First-principles data

formula & space group & system & experiment & method & remark & result \\
\hline
orthorhombic CMnP & #25 & at the lattice parameters of RePC & - & PBEsol & - & near-Fermi-level density of states (DOS, window half-width ≈ 0.2 eV) 0.415 states/eV per atom; near-E_F spin polarization -44.30 %; largest on-site spin moment 3.444 Bohr magnetons \\
trigonal C3HfNbTa & #156 & -2% uniaxial deformation along [0001] & - & PBEsol & - & near-Fermi-level density of states (DOS, window half-width ≈ 0.2 eV) 0.268 states/eV per atom \\
Ni & Fm-3m & - & ordered moment 0.62 μB (for Ni, neutron scattering) & PBEsol+SOC & - & near-Fermi-level density of states (DOS, window half-width ≈ 0.2 eV) 1.635 states/eV per atom; mean Fermi speed 2.841 10⁵ m/s; largest on-site spin moment 0.649 Bohr magnetons \\
cubic tantalum(III) nitride (TaN) & #225 & at the lattice parameters of CrN & - & PBE & - & near-Fermi-level density of states (DOS, window half-width ≈ 0.2 eV) 0.326 states/eV per atom \\
tetragonal Cu2LuSi2 & #139 & - & - & LDA & - & near-Fermi-level density of states (DOS, window half-width ≈ 0.2 eV) 0.201 states/eV per atom \\
RuNi2Co3 & P3m1 & on the lattice of RuRh2Co3 & - & PBE & - & near-Fermi-level density of states (DOS, window half-width ≈ 0.2 eV) 1.272 states/eV per atom; near-E_F spin polarization -44.23 %; largest on-site spin moment 1.800 Bohr magnetons \\
rhombohedral Hf2N5TiZr2 & #166 & - & - & WC & - & near-Fermi-level density of states (DOS, window half-width ≈ 0.2 eV) 0.363 states/eV per atom \\
Ta3NbC4 & R-3m & +1.5% biaxial strain in the (0001) plane & - & PBE & - & near-Fermi-level density of states (DOS, window half-width ≈ 0.2 eV) 0.341 states/eV per atom \\
tetragonal NiPt2Ru & #123 & - & - & PBE & - & near-Fermi-level density of states (DOS, window half-width ≈ 0.2 eV) 1.399 states/eV per atom; mean Fermi speed 2.551 10⁵ m/s; near-E_F spin polarization -24.83 %; largest on-site spin moment 0.389 Bohr magnetons \\
trigonal copper indium oxide (CuInO2) & #156 & - & - & LDA+U & - & near-Fermi-level density of states (DOS, window half-width ≈ 0.2 eV) 0.365 states/eV per atom; mean Fermi speed 2.002 10⁵ m/s \\
tetragonal C2NbTi & #123 & - & - & PW91 & - & near-Fermi-level density of states (DOS, window half-width ≈ 0.2 eV) 0.326 states/eV per atom; mean Fermi speed 6.140 10⁵ m/s \\
tetragonal C3NbTa2 & #139 & - & - & r2SCAN & - & near-Fermi-level density of states (DOS, window half-width ≈ 0.2 eV) 0.272 states/eV per atom \\
monoclinic B3N2P2Sb & #6 & at a pressure of 20 GPa & - & r2SCAN+rVV10 & - & near-Fermi-level density of states (DOS, window half-width ≈ 0.2 eV) 0.176 states/eV per atom \\
β-LiPb & Pm-3m & -2.4% uniaxial strain along [110] & - & revPBE & - & near-Fermi-level density of states (DOS, window half-width ≈ 0.2 eV) 0.369 states/eV per atom; mean Fermi speed 12.99 10⁵ m/s; strain energy 1.008 meV/atom; uniaxial stress (+ tensile, − compressive) -1.012 GPa \\
Mg2Co3Cu3C2 & P-4m2 & - & - & SCAN & - & near-Fermi-level density of states (DOS, window half-width ≈ 0.2 eV) 0.528 states/eV per atom \\
Cr2PI & Pmn21 & +2% uniaxial strain along [001], other dimensions held & - & PBE & - & near-Fermi-level density of states (DOS, window half-width ≈ 0.2 eV) 0.668 states/eV per atom; largest on-site spin moment 3.110 Bohr magnetons; strain energy 1.846 meV/atom; uniaxial stress (+ tensile, − compressive) 1.586 GPa \\
PdVSi2 & Pmc21 & - & - & PBEsol & - & near-Fermi-level density of states (DOS, window half-width ≈ 0.2 eV) 0.695 states/eV per atom \\
trigonal IrO4Pt & #164 & (0001)-plane biaxial strain: +0.8% & - & LDA & - & near-Fermi-level density of states (DOS, window half-width ≈ 0.2 eV) 0.450 states/eV per atom \\
orthorhombic CoFe3Ni2 & #47 & at a pressure of 7.5 GPa & - & r2SCAN & - & near-Fermi-level density of states (DOS, window half-width ≈ 0.2 eV) 0.740 states/eV per atom; near-E_F spin polarization -63.55 %; largest on-site spin moment 2.899 Bohr magnetons \\
rhombohedral C3GeSn4 & #160 & (0001)-plane biaxial strain: +1.6% & - & rev-vdW-DF2 & - & near-Fermi-level density of states (DOS, window half-width ≈ 0.2 eV) 0.170 states/eV per atom \\
MgZrOs2C4 & P4mm & -2% biaxial strain in the (110) plane & - & PBE & - & near-Fermi-level density of states (DOS, window half-width ≈ 0.2 eV) 0.477 states/eV per atom; strain energy 8.543 meV/atom; average in-plane normal stress (+ tensile, − compressive) -6.134 GPa \\
orthorhombic As3MoTaW & #38 & at the lattice parameters of TaWMoP3 & - & PBEsol & - & near-Fermi-level density of states (DOS, window half-width ≈ 0.2 eV) 0.420 states/eV per atom \\
rhombohedral AsSe3Y3 & #160 & - & - & WC & - & near-Fermi-level density of states (DOS, window half-width ≈ 0.2 eV) 0.837 states/eV per atom \\
trigonal MoS3TeV & #156 & - & - & r2SCAN & - & near-Fermi-level density of states (DOS, window half-width ≈ 0.2 eV) 0.266 states/eV per atom; near-E_F spin polarization -61.54 %; largest on-site spin moment 0.840 Bohr magnetons \\
tetragonal O5VW & #107 & - & - & RPBE & - & near-Fermi-level density of states (DOS, window half-width ≈ 0.2 eV) 0.303 states/eV per atom \\
tetragonal C3Ti2Zr & #139 & - & - & rSCAN & - & near-Fermi-level density of states (DOS, window half-width ≈ 0.2 eV) 0.124 states/eV per atom \\
Ga2CCl2 & P-3m1 & - & - & LDA (VWN) & - & near-Fermi-level density of states (DOS, window half-width ≈ 0.2 eV) 0.119 states/eV per atom \\
InBAs2 & P3m1 & - & - & SCAN & - & near-Fermi-level density of states (DOS, window half-width ≈ 0.2 eV) 0.142 states/eV per atom \\
Fe & Fm-3m & - & Fe (Im-3m): shear modulus 82.2 GPa (averaged from the elastic constants by Kröner's method, at room temperature, by resonant ultrasound spectroscopy, on a single crystal), Young's modulus 210 GPa (welded) & PBEsol & - & near-Fermi-level density of states (DOS, window half-width ≈ 0.2 eV) 1.636 states/eV per atom; mean Fermi speed 3.779 10⁵ m/s; near-E_F spin polarization -8.25 %; polycrystalline shear modulus in the Voigt-Reuss-Hill approximation 188.6 GPa; Young's modulus (Voigt–Reuss–Hill average) 467.8 GPa; elastic constant C44 261.6 GPa \\
tetragonal Co3Fe4Ni & #139 & (100)-plane biaxial strain: +1.2% & - & rVV10 & - & near-Fermi-level density of states (DOS, window half-width ≈ 0.2 eV) 1.097 states/eV per atom; near-E_F spin polarization -72.70 %; largest on-site spin moment 2.739 Bohr magnetons \\
Ru5Pt & P-6m2 & - & - & PBEsol & - & near-Fermi-level density of states (DOS, window half-width ≈ 0.2 eV) 0.906 states/eV per atom; polycrystalline shear modulus in the Voigt-Reuss-Hill approximation 170.9 GPa; Young's modulus (Voigt–Reuss–Hill average) 438.1 GPa; elastic constant C11 592.0 GPa; elastic constant C12 208.7 GPa; elastic constant C13 200.6 GPa \\
L12 NiAu3 & Pm-3m & +3% uniaxial strain along [110], other dimensions held & - & RPBE & doubtful & near-Fermi-level density of states (DOS, window half-width ≈ 0.2 eV) 0.659 states/eV per atom; mean Fermi speed 4.658 10⁵ m/s \\